Compound, Symmetry, System, Functional, Result, lab value
cubic inverse perovskite Ca3GeO, -, under an applied pressure of 8 GPa, DFT-r2SCAN, average volume per atom 18.8 Å³ per atom, Ca3GeO (Pm-3m) at ambient pressure: volume = 21.14 Å³/atom (diffraction)
Cs2SeI4, No. 139, +1.5% isotropic strain within the (001) plane, DFT-r2SCAN, εzz (z normal to the (001) plane) -1.237 %, -